| formula | space group | functional | result | observed |
|---|---|---|---|---|
| Li2YbO2 | P-3m1 | r2SCAN meta-GGA | calculated smallest direct band-gap energy E_g,dir 0.30 eV | - |
| Cs2Sn2IBr5 | Pmc21 | HSE06 hybrid DFT | calculated smallest direct band-gap energy E_g,dir 1.13 eV | Cs2Sn2IBr5 (alloy, Pm-3m): band gap 1.71 eV (diffuse reflectance) |
| La2CuFeO6 | R-3 | HSE06 hybrid DFT | calculated smallest direct band-gap energy E_g,dir 1.95 eV; ρ_calc 6.99 g/cm3 | - |
| Li2ZnGeS4 | I-4 | HSE06 hybrid DFT | calculated smallest direct band-gap energy E_g,dir 4.00 eV | Li2ZnGeS4 (β, monoclinic, Pc): band gap 3.49 eV |
| Ra2LaBiO6 | C2/m | HSE06 hybrid DFT | calculated smallest direct band-gap energy E_g,dir 3.73 eV | - |
| Th(AsO4)Cl | C2/m | HSE06 hybrid DFT | calculated smallest direct band-gap energy E_g,dir 5.66 eV | - |
| Ag3BiS3 | R3m | HSE06 hybrid DFT | calculated smallest direct band-gap energy E_g,dir 2.25 eV | - |
| Na8Fe2O7 | R-3 | r2SCAN meta-GGA | calculated smallest direct band-gap energy E_g,dir 1.72 eV | - |